| Formula | Symmetry | Case | measured | Functional | Remark | Result |
|---|---|---|---|---|---|---|
| LaLuO3 | P21/m | - | LaLuO3 (Pnma): optical gap = 5.6 eV (at an unstated temperature, on a single crystal) | DFT (PBE) | - | calculated direct band gap 4.095 eV |
| cobalt disilicide | R-3m | Pd_Co, doped at 1 in 8, biaxially strained by -1% in the (111) plane | - | LDA (VWN) | - | electronic DOS in a window of about ±0.4 eV centered on the Fermi energy 0.314 states/eV per atom |
| alpha-trititanium pentoxide | - | (001) slab, film 4.9 angstroms in thickness | - | DFT-LDA | - | ionisation energy 4.99 eV |
| Li6Cl5Br | P2/m | neutral V_Cl (site 2 of 3), 24-site supercell, all Δμ = 0 relative to the elemental phases | - | DFT (PBEsol) | - | energy of formation 4.61 eV |
| CoAg | - | (11-20) surface slab, slab thickness of about 8 Å | - | RPBE | - | electronic DOS in a window of about ±0.2 eV centered on the Fermi energy 1.000 states/eV per atom; spin polarization near EF -66.68 %; highest spin moment of any atom 1.792 Bohr magnetons |
| Sn3Si5 | P-43m | - | - | PW91 | doubtful: it includes the strain energy of another functional's geometry | ΔH_mix from the Fd-3m end members Si and Sn 146.8 meV atom⁻¹ |
| NiAuSn8 | C222 | - | - | DFT-LDA | - | electronic DOS in a window of about ±0.2 eV centered on the Fermi energy 0.425 states/eV per atom |
| tellurium | - | (0001) surface slab, slab thickness of about 12 Å | - | HSE03 | - | calculated direct band gap 0.741 eV |
| Sb4S3Te3 | Cm | - | - | PBE+D3(BJ) | - | formation enthalpy -0.21 eV per atom |
| lanthanum yttrium oxide | P3m1 | - | - | HSE06@PBE | - | calculated VBM–CBM gap 5.86 eV |
| 1T-hafnium disulfide | P-3m1 | isolated sheet, layer count 3 | - | HSE06 hybrid DFT | - | ionisation energy 6.95 eV |
| InGaS2 | R3m | - | - | PBE+D3(BJ) | - | hole effective mass (harmonic mean over directions) 0.296 m_0 |